## InAl₆P₇ [Imm2, orthorhombic]
vdW-DF2 results
heat of formation: -0.78 eV/atom

## AuLiCuPSe₄ [I4̄, tetragonal]
r2SCAN+SOC results
mean atomic volume: 22.2 Å^3/atom

## Hg2InAlI4 [P1], +2.25% biaxial strain in the (001) plane
HSE06 hybrid DFT results
mean atomic volume: 45.7 Å^3/atom

## Ga₃AlN₂P₂ [P3m1, trigonal]
PET-OMat-S (machine-learned potential) results
remark: without LO-TO splitting
highest phonon wavenumber at q = 0 (without LO–TO splitting): 668 1/cm

## RbK4CuO2Se [P4/mmm]
DFT (PBEsol) results
heat of formation: -1.09 eV/atom

## MgCd4S2Se3 [Imm2], +3% biaxial strain in the (001) plane, other dimensions held
r2SCAN meta-GGA results
lowest zone-centre optic mode frequency (negative when imaginary): 39.38 1/cm
mean clamped-ion dielectric constant: 5.694
long-wavelength refractive index n∞ averaged over polarisation directions: 2.386

## KCdSbBr₅Cl [P1, triclinic]
r2SCAN meta-GGA results
highest zone-center phonon frequency of the computed cell: 206.7 1/cm
energy of mixing ΔE_mix (reference states: KCdSbCl₆ and KCdSbBr₆, both in space group P312): -0.101 meV per atom

## Ca2ZrTiO6 [C2/m], on the lattice of Sr2ZrTiO6
r2SCAN+D3(BJ)-ATM results
remark: without LO-TO splitting
highest phonon wavenumber at q = 0 (without LO–TO splitting): 755 1/cm

## Sr₂AlO₃H [I4mm, tetragonal], 3 GPa
r2SCAN meta-GGA results
static dielectric constant κ: 10.7

## Al₄Pb [I4/m, tetragonal]
optB88-vdW results
density of states within about 0.2 eV of the Fermi energy: 0.476 states/eV per atom

## manganese hexafluorotitanate [Fm3̄m, cubic]
MACE-MPA-0 (machine-learned potential) results
remark: without LO-TO splitting
highest phonon wavenumber at q = 0 (without LO–TO splitting): 629 1/cm

## IF5 [Cmc21]
GW (G0W0 from r2SCAN) results
calculated minimum direct energy gap: 8.651 eV

## rock-salt TiC [Fm-3m], -1% uniaxial strain along [111]
GFN1-xTB (tight binding) results
remark: without LO-TO splitting
highest phonon wavenumber at q = 0 (without LO–TO splitting): 387 1/cm

## AuAg₂In [I4/mmm, tetragonal]
HSE06 hybrid DFT results
mean atomic volume: 18.5 Å^3/atom

## thallium(I) nitrate [R3m, rhombohedral]
optB86b-vdW results
remark: doubtful: it relaxed to a cell whose proportions differ from the given one's by over 8%
hole eff. mass (directional harmonic avg.): 3.527 mₑ

## RhBiSe [P213]
HSE06 hybrid DFT results
calculated minimum direct energy gap: 1.042 eV

## SrIr2As2 [I4/mmm]
PET-MAD-S 1.6 (machine-learned potential) results
elastic stiffness constant C44: 11.82 GPa
Hill-averaged Poisson ratio: 0.340

## 2H-niobium diselenide, under biaxial strain of +4.5% in the (0001) plane, other dimensions fixed
HSE06+D3(BJ) results
calculated band gap: 0.00 eV
experiment: unstrained NbSe2 (2H, P63/mmc): band gap 0 eV (a metal, no gap)

## ZnSc₄As₄S [R3m, rhombohedral]
r2SCAN meta-GGA results
hole eff. mass (directional harmonic avg.): 2.151 mₑ

## ScPt₂Zn₃ [P6/mmm, hexagonal], ε_biax = -0.5% in the (0001) plane
r2SCAN meta-GGA results
remark: without LO-TO splitting
highest phonon wavenumber at q = 0 (without LO–TO splitting): 295 1/cm

## TaNO [I41md], -4.5% biaxial strain in the (001) plane
LC-ωPBE results
mean atomic volume: 12.5 Å^3/atom
experiment: unstrained TaNO (P21/c): volume 10.66 Å³/atom (diffraction)

## CuPS [Pnma, orthorhombic]
r2SCAN meta-GGA results
lowest zone-centre optic mode frequency (negative when imaginary): 57.44 1/cm
average lattice thermal conductivity at 300 K: 9.934 W/(m K)
directionally averaged lattice thermal conductivity at 300 K without isotope scattering: 10.01 W/(m K)

## Rb₂KTcO₄ [I4̄, tetragonal], 5 GPa
DFT-LDA results
mean atomic volume: 16.6 Å^3/atom

## perovskite potassium zinc fluoride [Pm3̄m, cubic]
HISS results
calculated band gap: 7.41 eV

## Zr₃SnH [Pm3̄m, cubic], at the lattice parameters of Ti₃SnH
r2SCAN meta-GGA results
density of states within about 0.2 eV of the Fermi energy: 0.894 states/eV per atom
intraband plasma frequency ωp (isotropic average): 5.415 eV
direction-averaged ρλ: 7.199 10⁻¹⁶ Ω m²

## Pd₃InCu₂ [P3̄m1, trigonal]
HSE06 hybrid DFT results
mean atomic volume: 15.3 Å^3/atom

## TaZnGa₂ [P4/mmm, tetragonal]
rev-vdW-DF2 results
heat of formation: -0.06 eV/atom

## CuAlSTe [Cc], +1% biaxial strain in the (001) plane
r2SCAN meta-GGA results
lattice constant a: 8.081 Å
b lattice parameter: 8.081 Å
c-axis lattice parameter: 6.799 Å
crystallographic density Dx: 4.586 g/cm³
mean nearest-neighbour distance: 2.377 Å
minimum distance from Te to its nearest neighbors: 2.597 Å

## LuSc3O6 [R3]
DFT-LDA results
calculated minimum direct energy gap: 4.262 eV

## Al₄BP₅ [R3m, rhombohedral]
MN15-L results
conduction-band effective mass: 0.35 mₑ

## MgZn5S3Se3 [P3m1], +1.2% biaxial strain in the (0001) plane
DFT (PBEsol) results
calculated minimum direct energy gap: 1.596 eV

## BeCu₂Br₄ [I4̄2m, tetragonal]
DFT (PBEsol) results
mean atomic volume: 22.9 Å^3/atom